First-principles data

Calculations on GeS (Pmn21) with HSE06 hybrid DFT yield a computed smallest direct band-gap energy E_g,dir of 1.21 eV and a bandgap calculated with spin–orbit coupling (SOC) of 1.20 eV. In the lab, GeS (Pnma) shows a smallest direct gap of 1.59 eV (single crystal, 295 K, photoreflectance). In the lab, GeS (orthorhombic distorted rocksalt, Pnma) shows a band gap of 1.7 eV.
With r2SCAN meta-GGA, we obtain for LaNiAsO (P4/nmm, tetragonal) a crystallographic density D_x of 6.87 g/cc, an energy above the convex hull of competing phases of -70 meV per atom, an E_coh per atom of 5.62 eV per atom and a DOS(E_F) of 0.37 per eV per atom.
With r2SCAN+U+rVV10, we obtain for Ni₂TiRe₂TeO₁₄ (P3, trigonal) (remark: the magnetic order is undecided) a maximum on-site magnetic moment of 1.72 μB, a magnetization of 0.00 T and a magnetic energy difference ΔE = E_other − E_FM (lowest-energy other order) of -1.5 meV per magnetic atom.
With HSEsol, we obtain for Cu₁₆Cd₈Si₇PoTe₃₂ (P4̄2m, tetragonal) a crystallographic density D_x of 5.99 g/cc and an energy above the convex hull of competing phases of 14 meV per atom.